We ran HSE06+D3(BJ) on the point defect N(Al)[0] in a sheet of aluminum nitride (AlN) (32-atom host supercell) (remark: doubtful: the k-mesh, or the interpolation on it, may be too coarse) and found that its electron affinity is 2.49 eV. We ran PBE+D3 on rhombohedral Ga₇AlN₂P₆ (space group R3m, rhombohedral) and found that its calculated E_LUMO − E_HOMO is 0.000 eV. We ran PBEsol on the (10-10) surface of SnGe3 (space group P-3m1) (3.6 Å film, hydrogen-capped) and found that its electron affinity is 3.62 eV. When a two-dimensional (2D) nanosheet of monoclinic PdNb₂S₆ (space group C2/m, monoclinic) (number of layers: 1) is calculated with r2SCAN+D3(BJ), the mean distance to the closest neighbouring atom is 2.400 Å, the thickness excluding van der Waals radii is 3.643 Å, the lattice parameter a is 3.275 Å and the lattice constant b is 18.15 Å. When cubic AlGa₃N₄ (space group P4̄3m, cubic) is calculated with CHGNet 0.3.0 (machine-learned potential), the mean atomic volume is 11.4 A^3/atom. We ran revPBE+D3(BJ)-ATM on the point defect Ga(Si) in trigonal SnGe₄Si (space group P3m1, trigonal) (1 of 4 replaced) and found that its calculated E_LUMO − E_HOMO is 0.000 eV. We ran revPBE on the point defect Ni(Co) in orthorhombic ScCoSn (space group Fmmm, orthorhombic) (12.5% Ni doping) and found that its DOS near E_F (about ±0.4 eV) is 0.957 states/eV per atom, its spin polarisation of the electronic states near the Fermi level is 10.72 %, its total magnetization of the cell is 1.483 μB and its highest spin magnetic moment among all atomic sites is 0.172 μB. We ran PBEsol on triclinic In₄AlGaP₂As₄ (space group P1, triclinic) and found that its formation enthalpy is -0.26 eV/atom. We ran PBE+D3(BJ) on Ta substituting for Ti in TiPtSe4 (space group P-3m1) (1 in 4) and found that its substitution energy E_sub is 1.07 eV. When the (100) surface of TaMnGe4 (space group C2/m) (16.3 Å film) is calculated with PBE, the net spin moment is 0.22 μ_B/atom. When tellurium-I(0001) surface (9.9-Å-thick slab) is calculated with PBE, the calculated electronic band gap is 0.00 eV. Experimentally, bulk Te (P3121) has a band gap of 0.33 eV. When orthorhombic YSc₃AlN₅ (space group Imm2, orthorhombic) is calculated with SevenNet-l3i5+D3(BJ) (machine-learned potential), the maximum phonon frequency at Γ (simulation cell) is 686.5 cm^-1. We ran PBE0@PBE on monoclinic In₃Al₂GaN₆(010) surface (space group Cm, monoclinic) (5.0-Å-thick slab) and found that its calculated direct band gap is 2.316 eV. When orthorhombic CsKBa₄As₂Br₄ (space group Imm2, orthorhombic) is calculated with SCAN (remark: doubtful: it includes the strain energy of another functional's geometry), the energy of mixing ΔE_mix (reference states: CsBa₂AsBr₂ and KBa₂AsBr₂, both in space group P6̄m2) is 3.491 meV atom⁻¹. We ran PBE on P substituting for Te (site 3 of 6) in Hg6ZnSeTe6 (space group R3m) (16.7% P) (remark: doubtful) and found that its c is 79.42 Å. We ran SevenNet-0 (machine-learned potential) on Na4CuPdF8 (space group P-1) and found that its bulk modulus K is 36 GPa. We ran r2SCAN+D3(BJ) on the point defect P(S) in trigonal HfSSe (space group P3̄m1, trigonal) (1 of 8 replaced) (remark: doubtful) and found that its total magnetization of the cell is 0.222 μB and its highest spin magnetic moment among all atomic sites is 0.035 μB. We ran PBE on orthorhombic Ti₄Ta₂NbVSi₈ (space group Cmmm, orthorhombic) and found that its bulk modulus K is 150 GPa. We ran MACE-MPA-0 (machine-learned potential) on MoCoB (space group P-62m) and found that its mean atomic volume is 10.2 A^3/atom. Experimentally, MoCoB (Pnma) has a volume of 10.39 Å³/atom (diffraction). When the point defect P(Se) in trigonal ZrSn₂S₅Se (space group P3m1, trigonal) (1 of 4 replaced) is calculated with PBE0 (remark: doubtful), the calculated widest band gap in the vicinity of the Fermi level is 0.553 eV, the total magnetization of the cell is 1 μB and the highest spin magnetic moment among all atomic sites is 0.237 μB. We ran PBE on In6AsP2Sb3 (space group P31m) and found that its mean atomic volume is 31.8 A^3/atom. We ran optB86b-vdW on TiNb2TaC4 (space group P2/m) and found that its DOS near E_F (about ±0.4 eV) is 0.341 states/eV per atom. When monoclinic Fe₅Co₂Ni₃(110) surface (space group P2/m, monoclinic) (8.5-Å-thick slab) is calculated with PBEsol, the DOS near E_F (about ±0.2 eV) is 0.980 states/eV per atom, the spin polarisation of the electronic states near the Fermi level is -54.87 % and the highest spin magnetic moment among all atomic sites is 2.860 μB. When a (001) slab of orthorhombic ditantalum boride (Ta₂B) (space group Pbcn, orthorhombic) (8.4-Å-thick slab) is calculated with PBEsol, the surface energy σ is 3.35 J/m2.